Within HSE06+D3, BiSnO2Br [I4mm] is found to have a net magnetic moment of 0.00 μB/atom.

Within r²SCAN, MgZr4N5 [I4/m] is found to have a root-mean-square Fermi velocity of 8.55 10⁵ m/s, a plasma frequency along a of 4.86 eV, a plasma frequency along b of 4.86 eV and a plasma frequency along c of 7.19 eV.

Within r²SCAN, a (11-20) slab of Ni2NbGa [P6_3/mmc] is found to have a work function of 4.75 eV.

CsSnS3 [P-1] was studied in r2SCAN with the gap of HSE06, with independent particles, where its highest principal refractive index at 450 nm equals 2.49.

A (010) slab of Mn4Fe3Al [Fmmm] was studied in r²SCAN, where its surface energy equals 2.04 J/m2.

Within r2SCAN+rVV10, a (001) slab of orthorhombic germanium monosulfide [Pnma] is found to have a surface energy of 0.36 J/m2.

ordered ZnSe0.875S0.125 [F-43m] was studied in HSE06, where its formation energy equals -0.88 eV/atom.

In experiments on CdS (P63mc), the thermal conductivity is 14 W/(m K) (greenockite, in the basal plane) and the thermal conductivity is 0.2 W/(cm K) (wurtzite, along c). Within r2SCAN+rVV10, wurtzite cadmium sulfide [P6_3mc] is found to have a lattice thermal conductivity along a at 300 K by the Boltzmann equation in r2SCAN of 10.42 W/(m K), a lattice thermal conductivity along b at 300 K by the Boltzmann equation in r2SCAN of 10.42 W/(m K), a lattice thermal conductivity along c at 300 K by the Boltzmann equation in r2SCAN of 11.28 W/(m K), a free path beyond which half of the heat is carried at 300 K by the Boltzmann equation in r2SCAN of 89.6 nm, a mean lattice thermal conductivity with one isotope of each element at 300 K by the Boltzmann equation in r2SCAN of 11.14 W/(m K) and a share of the heat-carrying phonons' scattering that is by four-phonon collisions at 300 K by the Boltzmann equation in r2SCAN of 38.4 %.

A (0001) slab of Bi2InSe4 [R-3m] was studied in r2SCAN+rVV10, where its work function equals 4.91 eV.

When CdIn2S4 (Fd-3m) is measured, the volume is 22.48 Å³/atom (diffraction). CdIn2S4 (cadmium indium sulfide) [P-3m1] was studied in HSE06+D3, where its volume equals 23.7 Å³/atom.

A (100) slab of Nd2IrAg [P2_1/m] was studied in PBEsol, where its work function equals 2.81 eV.

Ca2W3O8 [Cm] was studied in r2SCAN+rVV10, where its formation energy equals -2.57 eV/atom.

Within r2SCAN+rVV10, Ta2V3Mn [R-3m] is found to have a density of 11.02 g/cm³, an energy above competing phases of -39 meV/atom, a cohesive energy of 6.02 eV/atom and a states at Fermi level of 0.39 per eV per atom.

high-temperature lanthanum borate was studied in HSE06, where its formation energy equals -3.21 eV/atom.

Ca2Pd2In [C2/c] was studied in phonons alone in PBEsol, at 300 K, where its mean free path of electrons at 300 K equals 16.6 nm.

Within DD-r2SCANH with spin-orbit coupling, YAgTe2 [P-42_1m] is found to have an excess of the least direct gap over the band gap by DD-r2SCANH of 0.03 eV.